Formula, Space group, System, measured, Method, Result
CsTeO3F, #14, -, -, r2SCAN+rVV10, enthalpy of formation -1.70 eV per atom
Tl3PaF8, Pm-3m, -, -, "r2SCAN, harmonic", "minimum optical phonon frequency at q = 0 (r2SCAN, imaginary given as negative) 43 cm^-1; maximum Γ-point phonon frequency ω_max (r²SCAN, no non-analytic term correction) 514 cm^-1; r2SCAN minimum phonon frequency ω_min over cell-doubling modes (< 0 if imaginary) -30 cm^-1; r2SCAN imaginary soft-mode frequency (most negative value, 0 if none) -30 cm^-1; maximum phonon energy ħω_max (r²SCAN) 514 cm^-1"
AlLiSiC2, #14, -, -, r2SCAN, magnetization M 0.00 Bohr magnetons per atom
Sn2Ni2CoS2, #12, -, -, r2SCAN, bulk modulus 87 GPa
In3TlAs2P2, #35, -, -, r2SCAN, enthalpy of formation -0.25 eV per atom
Cs2Rb2Ge4Nb2O15, #5, -, -, r2SCAN, magnetization M 0.00 Bohr magnetons per atom
NaNbF6, R-3, -, -, r2SCAN, computed band gap 6.27 eV
ZrHf2Ge3, #62, -, -, r2SCAN, enthalpy of formation -0.75 eV per atom
delafossite LuAgO2, R-3m, -, -, r2SCAN, bulk modulus 123 GPa
NiPtTe2, R3m, (0001) surface, -, r2SCAN+rVV10, adsorption energy of OH calculated with this run's functional 0.83 eV
RaCuAl4Si2, R-3m, -, -, r2SCAN, magnetization M 0.00 Bohr magnetons per atom
Bi2Sr4O, #107, -, -, GLLB-SC, "computed ΔE_g (smallest vertical gap minus band gap, GLLB-SC) 0.14 eV"
HgZn3O4, C2, -, -, r2SCAN+rVV10, mass per unit volume 7.43 g/cm^3; energy above the lowest-energy combination of other phases 52 meV per atom; cohesive energy 3.43 eV per atom
MgB2C2, Cmce, (001) surface, -, r2SCAN, "E_ad (intact CH4, r2SCAN) -0.20 eV"
Zr7Rh3B16, R-3m, -, -, r2SCAN, magnetization M 0.00 Bohr magnetons per atom
NbTaLaCsO7, #8, -, -, r2SCAN, atomic volume 15.7 Å³/atom
VP2O7, #14, -, VP2O7 (P21): volume = 12.38 Å³/atom (diffraction), r2SCAN+U, atomic volume 14.7 Å³/atom
RhMg4LiF12, #18, -, -, r2SCAN, G-modulus 45 GPa; Young's modulus 117 GPa
Al4Sc6N3, #63, "neutral aluminum-site vacancy (V_Al), aluminum chemical potential at its upper limit", -, r2SCAN, E_f 0.43 eV
CrCuO4, #2, -, -, r2SCAN+U+rVV10, computed direct band gap 1.69 eV
Al3ScO6, #146, chlorine interstitial (Cl_i), -, "the study of a defect (r2SCAN, against HSE06's band edges)", "ΔE_f of the defect at midgap under optimal growth conditions for its formation 8.14 eV; chlorine interstitial defect formation energy relative to the pure element, with the Fermi level at midgap 6.94 eV"
Ir3CoTc6, #11, -, -, r2SCAN, enthalpy of formation -0.22 eV per atom
ThCaSi2, #15, -, -, r2SCAN, magnetization M 0.00 Bohr magnetons per atom
CsV6Sb6, C2/m, -, -, r2SCAN+rVV10, largest atomic magnetic moment 0.41 μ_B; saturation magnetization 0.01 T; absolute DOS spin polarization at E_F 9 %; min(E_non-FM) − E_FM -112.5 meV per magnetic atom